Calculated properties

According to HSE06, Zn$_{4}$MgS$_{5}$ [I$\bar{4}$, tetragonal] (on the lattice of MgZn4Se5) has a calculated minimum vertical band gap of 2.883 eV.
At the HSE06 level, NaGe$_{2}$H$_{3}$O$_{5}$ [P1, triclinic] shows an E$_{f}$ of -1.20 eV/atom.
According to PBEsol, Pb$_{2}$RbCsI$_{6}$ [Pmn2$_{1}$, orthorhombic] has an E$_{f}$ of -1.20 eV/atom.
According to optB88-vdW, W$_{2}$V [I4/mmm, tetragonal] has an atomic volume of 15.1 Å³/atom.
According to r2SCAN, Zn$_{2}$Pt$_{2}$Ba [I4/mmm, tetragonal] (at 3 GPa) has a density of states within about 0.2 eV of the Fermi energy of 0.341 states/eV per atom.
According to HSE06, NiCu$_{2}$SiSe$_{4}$ [Fmm2, orthorhombic] (remark: doubtful) has a calculated energy band gap of 0.41 eV.
At the PBEsol level, Ge$_{7}$C [Pm, monoclinic] (remark: without LO-TO splitting) shows a highest phonon wavenumber at q = 0 (without LO–TO splitting) of 602 cm^-1.
At the HSE06 level, Cd$_{2}$Si$_{2}$PSbAs$_{2}$ [C2, monoclinic] (+1% uniaxial strain along [010]) shows a calculated minimum vertical band gap of 1.244 eV, an E$_{strain}$ of 0.522 meV/atom and a σ (uniaxial, tension positive) of 0.683 GPa.
According to r2SCAN, bixbyite In$_{2}$O$_{3}$ [Ia$\bar{3}$, cubic] (+1.2% biaxial strain in the (001) plane) has an atomic volume of 13.3 Å³/atom. Measurements on unstrained In2O3 (Ia-3) find a volume of 12.94 Å³/atom (diffraction).
At the r2SCAN level, Mg2HgZnSe4 [P3m1] shows a minimum optical phonon frequency ω$_{min}$ at the Γ point (imaginary modes negative) of 23.57 cm^-1, an average κ$_{L}$ at 300 K of 2.555 W/mK, a basal-plane (⊥ c) lattice thermal conductivity at T = 300 K of 3.299 W/mK and a directionally averaged lattice thermal conductivity at 300 K without isotope scattering of 2.648 W/mK.
According to PBEsol, GaAl$_{4}$As$_{5}$ [Imm2, orthorhombic] has an E$_{f}$ of -0.41 eV/atom.
According to PBEsol, Al$_{2}$GaN$_{3}$ [I$\bar{4}$m2, tetragonal] (+1.6% uniaxial strain along [100]) has an E$_{strain}$ of 2.433 meV/atom and a σ (uniaxial, tension positive) of 4.563 GPa.
At the PBEsol level, YMoN3 [Ama2] (+0.75% biaxial strain in the (010) plane) (remark: without LO-TO splitting) shows a highest phonon wavenumber at q = 0 (without LO–TO splitting) of 911 cm^-1.
At the PBEsol level, SbInSe2 [Cm] (remark: doubtful: it relaxed to a cell whose proportions differ from the given one's by over 8%) shows a bulk modulus of 35 GPa.
According to r²SCAN+D3(BJ)-ATM, ScGaSe2O6F2 [Pm] (with the lattice vectors of LuScSe2O6F2) has an average electronic part of the relative permittivity of 3.290 and a long-wavelength refractive index n$_{∞}$ averaged over polarisation directions of 1.814.
According to vdW-DF-cx, AgPtCuAl [Pmmm] has a density of states within about 0.4 eV of the Fermi energy of 0.352 states/eV per atom.
At the G0W0+BSE level, KO [C2/m, monoclinic] shows an E$_{b}$^exc of the direct-exciton ground state of 2.386 eV and an excitation energy of the lowest-lying bright excitonic state of 3.799 eV.
According to PBEsol, AlIn$_{2}$NSb$_{2}$ [P3m1, trigonal] has a ρ(300 K) of 108.2 μΩ cm.
According to PBEsol, Ag1 O3 Se1 [P2<sub>1</sub>/m, No. 11] has a length of lattice vector a of 5.216 angstrom, a unit-cell parameter b of 7.054 angstrom, a lattice constant c of 6.744 angstrom, a density ρ of 6.417 g/cm^3, an average nearest-neighbor distance of 1.883 angstrom and a lattice parameter β (conventional cell) of 101.6 degrees.
At the LAK level, AgRuMo$_{4}$W$_{2}$ [Pmmm, orthorhombic] (remark: doubtful: it includes the strain energy of another functional's geometry) shows an E$_{f}$ of 0.37 eV/atom.
According to r²SCAN+SOC, InPt$_{2}$Sr$_{2}$Si [P4mm, tetragonal] has an E$_{f}$ of -0.73 eV/atom.
At the r²SCAN+rVV10 level, CoAuO$_{2}$ [P6$_{3}$/mmc, hexagonal] (remark: doubtful: it includes the strain energy of another functional's geometry) shows an E$_{f}$ of -1.00 eV/atom.
According to AM05, Ir2Cu2Pd [C2/m] (remark: doubtful: it includes the strain energy of another functional's geometry) has a formation energy referenced to the R$\bar{3}$m phases of Ir$_{2}$Pd$_{3}$ and Ir$_{2}$Cu$_{3}$ of -38.96 meV/atom.
At the PBEsol level, zinc blende CdS [F$\bar{4}$3m, cubic] shows an atomic volume of 24.7 Å³/atom. As measured, it has a volume of 24.81 Å³/atom (diffraction).
According to r2SCAN, MgTe [F$\bar{4}$3m, cubic] (+2% uniaxial strain along [110]) has an atomic volume of 33.9 Å³/atom. Experiment gives unstrained MgTe (P63mc) a volume of 32.42 Å³/atom (diffraction).
According to HISS+SOC, V2Ni [P-3m1] has an atomic volume of 12.0 Å³/atom.
At the PBEsol level, chalcostibite CuSbS$_{2}$ [Pnma, orthorhombic] (-2.4% biaxial strain in the (100) plane) shows a calculated energy band gap of 0.38 eV. Experimentally, CuSbS2 (Pnma) has a band gap of 1.5 eV (direct, p-type).
At the CAM-B3LYP level, C [Fd$\bar{3}$m, cubic] (+2.4% biaxial strain in the (110) plane) shows an atomic volume of 5.9 Å³/atom. Measurements on unstrained C (Fd-3m) find a volume of 5.67 Å³/atom (diffraction).
At the RPA@r²SCAN level, CdAgNaGeO$_{4}$ [I$\bar{4}$, tetragonal] shows an E$_{f}$ of -1.43 eV/atom.
According to EV93, Rb$_{2}$SeCl$_{4}$I$_{2}$ [I4/mmm, tetragonal] has a CBM effective mass of 0.43 m_0.
According to PET-OMat-S (machine-learned potential), hexagonal LiO [P6$_{3}$/mmc, hexagonal] (+1.6% biaxial strain in the (0001) plane) has an E$_{strain}$ of 2.837 meV/atom and an average in-plane normal stress (+ tensile, − compressive) of 3.321 GPa.
According to PBEsol, TaTlF$_{6}$ [R$\bar{3}$, rhombohedral] has a bulk modulus of 13 GPa.